First-principles data

rhombohedral ordered LiHgP0.5Sb0.5 [No. 160], -0.5% uniaxial strain along [1-100]
functional: DFT (PBEsol)
volume: 21 Å³ per atom

tetragonal Mg2Ni [No. 140]
functional: r2SCAN meta-GGA
volume: 17 Å³ per atom
observed: Mg2Ni (P6222): volume 17.25 Å³/atom (diffraction)

tetragonal Sr2Ir2AlSi [No. 99]
functional: vdW-DF-cx
volume: 23 Å³ per atom

rhombohedral ScNbP2 [No. 166]
functional: r²SCAN+SOC
volume: 17 Å³ per atom